First-principles data

formula	symmetry	case	functional	volume [Å³/atom]	experiment
SnZr₃Se₆Te₂	P3m1, No. 156	under an applied pressure of 4.5 GPa	rev-vdW-DF2	24.2	-
Cu₂GaAlS₄	I4̄, No. 82	+1.5% axial strain in the [110] direction	PBEsol	18.3	-
Hf₂ZrGeSe₈	Cmmm, No. 65	-	r2SCAN	25.7	-
FeSbTe	P21/c	+1.5% uniaxial strain along [100]	r2SCAN	20.5	-
B1-MoN	-	-	MS2	10.1	MoN (P63mc): volume 10.01 Å³/atom (diffraction)
SrRu2O6	P-31m	-	PBEsol	13.5	-
HfTiNb₂Si₄	Pmmm, No. 47	-	PBEsol	15.5	-
KYZnCl₆	P312, No. 149	-	PET-OMat-S (machine-learned potential)	30.3	-
SrCaNI	R3̄m, No. 166	-	r2SCAN	24.9	-
C₂Cl₄N₃P	Cmcm, No. 63	under an applied pressure of 8 GPa	HSE06+D3(BJ)	15.0	-
NbI5	P-1	at 6 GPa	rev-vdW-DF2	30.7	NbI5 (P-1) at ambient pressure: volume 37.95 Å³/atom (diffraction)
Co₃SiGe₂	P3̄m1, No. 164	-	PBEsol	11.5	-